Sc3InN4 in I4/mmm, -1% uniaxial strain along [001]
functional: PBEsol
volume: 11.4 Å³ per atom

GaAl3As3Sb in No. 156
functional: rMGGAC
remark: doubtful: the run may have ended in a false, metastable or unconverged electronic or spin state
hole mass (harmonic mean over directions): 0.326 m_e

Cu8SF6 in No. 148
functional: r2SCAN
remark: doubtful: the gap is so narrow that the bands may be inverted
mean electron mass: 0.69 electron masses

Pd2InCu3 in No. 123
functional: PBEsol
Drude plasma energy (mean over directions): 6.032 eV
Drude plasma energy (in the basal plane): 6.331 eV
Drude plasma energy (along c): 5.385 eV
resistivity times mean free path, ρλ (mean over directions): 10.82 10⁻¹⁶ Ω m²
resistivity times mean free path, ρλ (in the basal plane): 9.842 10⁻¹⁶ Ω m²
resistivity times mean free path, ρλ (along c): 13.52 10⁻¹⁶ Ω m²

MgSc2GeO6 in No. 146
functional: GW (G0W0@HSE06)
calculated band gap: 7.35 eV

BaMg2In2 in No. 139
functional: LDA
remark: without LO-TO splitting
top optical phonon: 230 cm⁻¹

cubic copper(I) nitride, uniaxial [111] strain of +3%, laterally clamped
functional: LDA
calculated smallest direct gap: 0.664 eV
expt.: Cu3N (Pm-3m): smallest direct gap 2.22 eV (film, deposited at N2 flow ratio 0.7, 5.0 Pa, Tauc plot)

Nb2Pt3 in No. 139, lattice parameters set to Hf2Pt3 values
functional: PET-OMat-S (machine-learned potential)
remark: without LO-TO splitting
top optical phonon: 192 cm⁻¹

Ti3Ru in No. 223
functional: rMS-RPBEl
density of states within about 0.2 eV of the Fermi level: 1.414 states/eV per atom

BaPdAu2 in No. 166
functional: HSE06
volume: 26.0 Å³ per atom

CaMgPO4F in No. 15
functional: PBEsol
energy of formation: -3.03 eV per atom

wurtzite zinc oxide, -0.8% equibiaxial strain in (11-20)
functional: HSE06
calculated smallest direct gap: 2.347 eV
expt.: unstrained ZnO (hexagonal, P63mc): band gap 3.35 eV

SrHgAsI in No. 166
functional: PET-OMat-S+D3(BJ) (machine-learned potential)
volume: 32.3 Å³ per atom

CuSc2InN in P4/mmm
functional: HSE06
energy of formation: -0.78 eV per atom

lithium metaborate in No. 15
functional: HSE06+D3
volume: 9.6 Å³ per atom
expt.: LiBO2 (P21/c): volume 9.26 Å³/atom (diffraction)

Ge2Si in No. 119
functional: TPSS
calculated band gap: 0.53 eV

Cd2GeTe4 in I-4
functional: HLE17
hole mass (harmonic mean over directions): 0.301 m_e

CaHOF in No. 160, +0.8% equibiaxial strain in (0001)
functional: HSE06
volume: 14.0 Å³ per atom

Mg6ZrO8 in No. 225
functional: MACE-MPA-0 (machine-learned potential)
energy of formation: -2.83 eV per atom

Rh3Ir in No. 221, under uniaxial strain of +3% in the [001] direction
functional: HSE06
calculated band gap: 0.00 eV

LiAg2Ga3O6 in C2/m
functional: r2SCAN
static permittivity: 11.1

BaSrAsI in R3m, +1.6% biaxial strain in the (11-20) plane, other dimensions held
functional: r2SCAN
calculated band gap: 1.74 eV

Ce6IrO12 in R-3
functional: SevenNet-0 (machine-learned potential)
lowest optical phonon at the zone centre (negative if imaginary): 88.45 cm⁻¹

β-GaSe in P63/mmc, +1.5% uniaxial strain along [1-100]
functional: PET-OMat-S+D3(BJ) (machine-learned potential)
lowest optical phonon at the zone centre (negative if imaginary): 17.82 cm⁻¹